{"compound": "ScCoGa5", "space_group": "P4/mmm", "system": "on the lattice of YCoGa5", "method": "WC", "theoretical band gap E_g [eV]": 0.00}
{"compound": "Nb1 O2", "space_group": "C2/m", "system": "on the lattice of VO2", "method": "r²SCAN", "theoretical band gap E_g [eV]": 0.00, "measured": "unstrained Nb1 O2 (I41/a): band gap = 0.88 eV"}
{"compound": "C1 O6 Si2", "space_group": "C2", "system": "-1.5% biaxial strain in the (001) plane", "method": "revPBE", "theoretical band gap E_g [eV]": 6.74}
{"compound": "ordered Mg0.5Zn0.5O", "space_group": "P3m1", "system": "+3% biaxial strain in the (0001) plane, other dimensions held", "method": "HSE06@PBE", "theoretical band gap E_g [eV]": 3.39, "measured": "Mg0.5Zn0.5O (alloy): band gap = 4.5 eV (film, metastable solid solution)"}
{"compound": "O2 Zr1", "space_group": "P42/nmc", "system": "+3% biaxial strain in the (001) plane", "method": "GW (G0W0 from PBEsol)", "theoretical band gap E_g [eV]": 4.94, "measured": "unstrained O2 Zr1 (tetragonal, P42/nmc): band gap = 5.8 eV"}
{"compound": "Mo1 O4 Zr1", "space_group": "P21", "system": "+4.5% uniaxial strain along [001], other dimensions held", "method": "PBE", "theoretical band gap E_g [eV]": 0.00}
{"compound": "rocksalt LiF", "method": "GW (G0W0 from PBE)", "theoretical band gap E_g [eV]": 13.29, "measured": "band gap = 13.6 eV (direct)"}
{"compound": "C5 Hf1 Nb1 Ta3", "space_group": "Imm2", "system": "-0.75% biaxial strain in the (001) plane", "method": "PBE", "theoretical band gap E_g [eV]": 0.00}
{"compound": "ZrN", "space_group": "P63/mmc", "system": "+1.5% uniaxial strain along [11-20], other dimensions held", "method": "PBEsol", "theoretical band gap E_g [eV]": 0.00, "measured": "unstrained ZrN (NaCl type, Fm-3m): band gap = 0 eV (a metal, no gap)"}
{"compound": "Al1 N5 Ti4", "space_group": "R-3m", "method": "optB88-vdW", "theoretical band gap E_g [eV]": 0.00}
{"compound": "ordered GaTe0.5Se0.5", "space_group": "P63mc", "system": "+1.5% biaxial strain in the (0001) plane", "method": "r2SCAN+rVV10", "theoretical band gap E_g [eV]": 0.67, "measured": "GaTe0.5Se0.5 (alloy, monoclinic, C2/m): band gap = 1.8 eV (nanostructure, photoluminescence)"}
{"compound": "ordered Mg0.5Zn0.5GeO3", "space_group": "R3", "method": "optB88-vdW+U", "theoretical band gap E_g [eV]": 3.30}
{"compound": "B1 In1 N2", "space_group": "P3m1", "method": "PBE0", "theoretical band gap E_g [eV]": 2.69}
{"compound": "ordered Zr0.5Ti0.5CoP", "space_group": "P-4m2", "method": "HSE03", "theoretical band gap E_g [eV]": 1.60}
{"compound": "F6 Rb1 Sb1", "space_group": "R-3", "method": "PBE", "theoretical band gap E_g [eV]": 4.21}
{"compound": "SiGe", "space_group": "Pmm2", "system": "+1.6% biaxial strain in the (001) plane", "method": "vdW-DF", "theoretical band gap E_g [eV]": 0.29, "measured": "Si0.5Ge0.5 (alloy, amorphous): optical gap = 1.43 eV (film, hydrogenated a-Si,Ge:H, about 50 at.% Ge, magnetron sputtered, Tauc plot)"}
{"compound": "O4 Si1 Ti1", "space_group": "I-4", "system": "on the lattice of GeSiO4", "method": "PBE", "theoretical band gap E_g [eV]": 4.35}
{"compound": "cubic Sc2O3", "method": "HSEsol", "theoretical band gap E_g [eV]": 5.65, "measured": "band gap = 6.0 eV (approximate)"}
{"compound": "Ag1 Al12 Ni1 Rh2", "space_group": "I4/mmm", "system": "at 6 GPa", "method": "r²SCAN", "theoretical band gap E_g [eV]": 0.00}
{"compound": "alpha-MnSO4", "system": "no spin", "method": "mBJ", "theoretical band gap E_g [eV]": 0.00}
{"compound": "N2 Ta1 V1", "space_group": "Amm2", "system": "+1.6% biaxial strain in the (001) plane", "method": "r²SCAN", "theoretical band gap E_g [eV]": 0.00}
{"compound": "ordered Ge0.375Si0.625", "space_group": "R3m", "method": "HSE06", "theoretical band gap E_g [eV]": 1.09}
{"compound": "Ru2Rh", "space_group": "Cmcm", "method": "rSCAN", "theoretical band gap E_g [eV]": 0.00}
{"compound": "Fe2 Mn1 Ni3", "space_group": "P2/m", "method": "AM05", "theoretical band gap E_g [eV]": 0.00}
{"compound": "In1 P1", "space_group": "P63mc", "system": "on the lattice of InAs", "method": "HSE06", "theoretical band gap E_g [eV]": 0.70, "measured": "In1 P1 (P63mc): band gap = 1.42 eV (nanostructure, 300 K, photoluminescence)"}
{"compound": "Ba2 O6 Pb1 Ti1", "space_group": "P4/mmm", "system": "at 5 GPa", "method": "PBE", "theoretical band gap E_g [eV]": 0.20}
{"compound": "ordered PbHf0.5Ti0.5O3", "space_group": "P4/mmm", "method": "LDA", "theoretical band gap E_g [eV]": 2.07}
{"compound": "hexagonal CaH2", "method": "PBE", "theoretical band gap E_g [eV]": 0.67}
{"compound": "TiSiC2", "space_group": "P3m1", "method": "PBE", "theoretical band gap E_g [eV]": 1.08}
{"compound": "ordered In0.5Al0.5P0.5As0.5", "space_group": "Pmm2", "system": "+1% uniaxial strain along [001], other dimensions held", "method": "HSE06@PBE", "theoretical band gap E_g [eV]": 1.74}
{"compound": "HfZrMo4N6", "space_group": "P312", "system": "+0.5% biaxial strain in the (0001) plane", "method": "r2SCAN+SOC", "theoretical band gap E_g [eV]": 0.00}
{"compound": "As2 Ge1 S2 Te2", "space_group": "Cm", "method": "HSEsol", "theoretical band gap E_g [eV]": 0.15}